Simulation summary

RPBE run on monoclinic N5 Ti6 in C2/m, compare: elements finished: RPBE equilibrium volume = 10.64 A^3/atom, energy of formation E_f at the RPBE level = -1.482 eV per atom
RPBE run on AlB2-type tantalum diboride in P6/mmm, compare: mixture finished: RPBE equilibrium volume = 9.35 A^3/atom, energy of formation E_f at the RPBE level = -0.634 eV per atom [measured: volume = 8.90 Å³/atom (diffraction), formation enthalpy = -209.2 kJ/mol (hexagonal, 298 K)]
RPBE run on tetragonal N5 Ti4 in I4/m, compare: mixture finished: RPBE equilibrium volume = 10.49 A^3/atom, energy of formation E_f at the RPBE level = -1.300 eV per atom
RPBE run on cubic Al1 Pt1 Sc4 in F-43m, compare: mixture finished: RPBE equilibrium volume = 22.03 A^3/atom, energy of formation E_f at the RPBE level = -0.645 eV per atom, highest RPBE on-site magnetic moment = 0.00 μ_B
RPBE run on Zr4FeN2 in Cmcm, compare: mixture finished: RPBE equilibrium volume = 15.34 A^3/atom, energy of formation E_f at the RPBE level = -0.985 eV per atom, highest RPBE on-site magnetic moment = 0.42 μ_B
RPBE run on Ni3InGe2 in P6/mmm, compare: mixture finished: RPBE equilibrium volume = 15.67 A^3/atom, energy of formation E_f at the RPBE level = -0.252 eV per atom
RPBE run on hexagonal Co3 Ga1 Zr2 in P63/mmc, compare: mixture finished: RPBE equilibrium volume = 14.75 A^3/atom, energy of formation E_f at the RPBE level = -0.400 eV per atom, highest RPBE on-site magnetic moment = 0.00 μ_B
RPBE run on SrCu2O2 in I41/amd, compare: mixture finished: RPBE equilibrium volume = 15.85 A^3/atom, energy of formation E_f at the RPBE level = -1.271 eV per atom
RPBE run on rhombohedral Al1 P1 S1 Zn1 in R3m, compare: mixture finished: RPBE equilibrium volume = 21.09 A^3/atom, energy of formation E_f at the RPBE level = -0.714 eV per atom